DFT results

At the r²SCAN+rVV10 level, Ba1 Sb2 Te4 [P6₃mc] shows a V/N of 36.0 A^3/atom.

At the r²SCAN+rVV10 level, Mg1 Nb3 S6 [P6₃/mcm] shows a V/N of 18.6 A^3/atom.

According to GGA-PBEsol, B4 Cr4 Si1 [Immm] has a V/N of 8.4 A^3/atom.

At the r²SCAN level, In1 V1 W8 [P4/nmm] shows a V/N of 16.6 A^3/atom.

According to r²SCAN, NbNi3 [P21/m] has a V/N of 12.1 A^3/atom. In the lab, NbNi3 (Pmmn) shows a volume of 12.32 Å³/atom (diffraction).

At the r²SCAN+D4 level, Ta1 Te2 [C2/m] shows a V/N of 27.0 A^3/atom.

According to r²SCAN+D4, AuHg2 [Cmcm] has a V/N of 21.7 A^3/atom.

At the r²SCAN level, Cr1 Ir3 [I4/mmm] shows a V/N of 13.8 A^3/atom.

At the r²SCAN level, Li2GeO3 [C2/c] shows a V/N of 8.4 A^3/atom. When Li2GeO3 (Cmc21) is measured, the volume is 10.66 Å³/atom (diffraction).

At the r²SCAN level, Ag1 As6 Pd2 [Pca2₁] shows a V/N of 19.0 A^3/atom.

According to r²SCAN+rVV10, CsNaO [R-3m] has a V/N of 22.4 A^3/atom.

At the r²SCAN level, N6 Si2 Ti3 [R3̄m] shows a V/N of 10.1 A^3/atom.

According to r²SCAN, Ag3 As1 Mg2 O6 [P6₃/mcm] has a V/N of 12.1 A^3/atom.

At the r²SCAN+rVV10 level, RaAc5Sb2Te4 [P4/mmm] shows a V/N of 39.0 A^3/atom.

According to HSE06+D3, Cd1 Se1 Te1 Zn1 [R3m] has a V/N of 27.6 A^3/atom.

According to r²SCAN, Hg1 Pd3 [I4/mmm] has a V/N of 16.1 A^3/atom.

According to r²SCAN, Ge1 Si3 Ti2 [Amm2] has a V/N of 14.7 A^3/atom.

According to r²SCAN, N6 Ti2 W3 [P6₃/mcm] has a V/N of 10.3 A^3/atom.

According to r²SCAN, Mo3 N8 Ta2 Zn2 [Cmcm] has a V/N of 10.4 A^3/atom.

At the r²SCAN level, F8 Tl2 Zn3 [C2/m] shows a V/N of 16.3 A^3/atom.

At the r²SCAN level, InAl2F9 [P321] shows a V/N of 12.2 A^3/atom.

According to r²SCANh, Ag1 Li11 Nb4 O48 Te8 Zr4 [P1] has a V/N of 11.1 A^3/atom.

At the r²SCAN level, Zr2InSn3 [C2] shows a V/N of 22.9 A^3/atom.

At the r²SCAN+rVV10 level, CoRhAl2 [Fm-3m] shows a V/N of 12.4 A^3/atom.